Al2 As3 Bi1 Ga2 (space group Pm), +3% biaxial strain in the (001) plane, other dimensions held | DFT-PBE | calculated bandgap 0.00 eV
ZnTiNSb (space group P3m1) | DFT-PBE | volume 17.8 A^3/atom
Ag1 Cu1 Ni4 Sn2 (space group P4/mmm) | DFT-PBEsol | mean density of states in a window of roughly ±0.2 eV centred on E_F 0.565 states/eV per atom | G_VRH 38.61 GPa | VRH-averaged elastic modulus E 107.4 GPa | c11 253.5 GPa | c12 80.63 GPa | c13 159.9 GPa
Hf1 Ni2 Sn2 Ti1 (space group Pmn2_1), +4.5% biaxial strain in the (100) plane | HSE03 (remark: doubtful: the gap is so narrow that the bands may be crossed or inverted) | calculated bandgap 0.09 eV
Al2 Ru1 (space group I4/mmm), +1% biaxial strain in the (001) plane, other dimensions held | DFT-PBE (remark: without LO-TO splitting) | highest-frequency Γ mode without LO–TO splitting 432 cm⁻¹
Pb1 Sb1 (space group P6/mmm) | DFT (r2SCAN) | mean density of states in a window of roughly ±0.2 eV centred on E_F 0.547 states/eV per atom | ⟨v_F⟩ 13.39 10⁵ m/s
Hf1 N3 Nb1 Ti1 (space group P3m1) | PET-MAD-S 1.6 (machine-learned potential) (remark: without LO-TO splitting) | highest-frequency Γ mode without LO–TO splitting 551 cm⁻¹
Al1 Ga2 In1 O6 (space group Cm), +1.6% biaxial strain in the (001) plane, other dimensions held | MACE-MPA-0 (machine-learned potential) | energy difference ΔE with respect to the unstrained lattice 5.924 meV atom⁻¹ | average in-plane stress (tensile positive) 4.924 GPa
MnCo2Pd5 (space group Pm) | MACE-MPA-0 (machine-learned potential) (remark: without LO-TO splitting) | highest-frequency Γ mode without LO–TO splitting 233 cm⁻¹
Ga2 In1 O6 Sc1 (space group R3), on the lattice of ScAl2InO6 | rSCAN | average electron effective mass 0.35 m_0
As3 Ga1 In3 N1 (space group Pmm2) | PET-OMAD-S (machine-learned potential) | volume 23.2 A^3/atom
N4 Pb1 Si2 (space group Pm) | DFT-PBE (remark: doubtful) | directionally averaged hole effective mass (harmonic mean) 1.990 m_0
As1 Ba1 P1 Pd2 (space group P4mm) | DFT-PBE | lowest ω_opt(Γ) (< 0 if imaginary) 83.33 cm⁻¹
Cu2 O4 Sn1 Zn1 (space group P-3m1), +0.75% biaxial strain in the (0001) plane | SevenNet-0 (machine-learned potential) | energy difference ΔE with respect to the unstrained lattice 0.594 meV atom⁻¹ | average in-plane stress (tensile positive) 0.927 GPa
Al3 Ga1 In2 N6 (space group Cm) | SevenNet-0 (machine-learned potential) (remark: without LO-TO splitting) | highest-frequency Γ mode without LO–TO splitting 696 cm⁻¹
Na1 Sb1 Se1 Te1 (space group P3m1) | AM05 | average electron effective mass 0.15 m_0
Hg3 Mg1 S6 Zn2 (space group P3m1) | DFT-PBE | length of lattice vector a 4.061 Å | lattice parameter c 20.09 Å | D_calc 5.492 g/cm³ | average nearest-neighbor distance 2.451 Å | shortest center-to-vertex distance in the Zn coordination polyhedron 2.346 Å | longest Zn–neighbour distance in the first coordination sphere 2.446 Å
Cd3 Cu1 O4 (space group C2/m) | DFT (r2SCAN) | magnetization M 0.13 Bohr magnetons per atom
t-ZrO2, -0.5% biaxial strain in the (001) plane | DFT-PBEsol | static ε_r 44.7 [measured: unstrained ZrO2 (tetragonal, P42/nmc): static permittivity = 26 (ceramic, 298 K, at 100 kHz)]
Co1 Fe1 In1 Mn1 (space group F-43m) | DFT-PBEsol | enthalpy of formation 0.19 eV atom⁻¹
ZrSSe (space group P63mc) | HSE06@PBE | calculated bandgap 1.57 eV [measured: ZrSSe (alloy, P-3m1): band gap = 1.32 eV (optical absorption)]
Al4 Co1 (space group C2/m), at 10 GPa | WC | mean density of states in a window of roughly ±0.2 eV centred on E_F 0.394 states/eV per atom
PdSb (space group P63/mmc), started as wurtzite | DFT-PBEsol (remark: doubtful) | ⟨v_F⟩ 6.515 10⁵ m/s
ordered Al0.75In0.25N (space group P-43m) | DFT-PBE | D_calc 4.412 g/cm³ | average nearest-neighbor distance 1.954 Å | length of lattice vector a 4.559 Å | avg. NN distance at the Al site (4 neighbors) 1.929 Å